r²SCANh run on rhombohedral BaZrO3 (space group R-3) finished: calculated E_g = 5.72 eV [experiment: BaZrO3 (perovskite, Pm-3m): band gap = 5.0 eV (powder, optical spectroscopy)]
r²SCAN+SOC run on tetragonal Pt2CuZn (space group P4/mmm) (remark: doubtful: the average over energy may be far from the value at the Fermi level itself, and can even change the other way) finished: near-Fermi-level density of states (DOS, window half-width ≈ 0.4 eV) = 0.513 states/eV per atom
DFT-r2SCAN run on rhombohedral InGaZnO4 (space group R3m), strontium on the indium site (Sr_In), 1 out of 4 finished: cell spin magnetic moment = 1 Bohr magnetons, largest atomic spin magnetic moment = 0.078 Bohr magnetons
rVV10 run on monoclinic CrMnSe4 (space group P2/m), ultrathin sheet, number of layers: 1 finished: near-Fermi-level density of states (DOS, window half-width ≈ 0.2 eV) = 0.436 states/eV per atom, spin polarization ratio near the Fermi energy = 76.56 %, largest atomic spin magnetic moment = 2.975 Bohr magnetons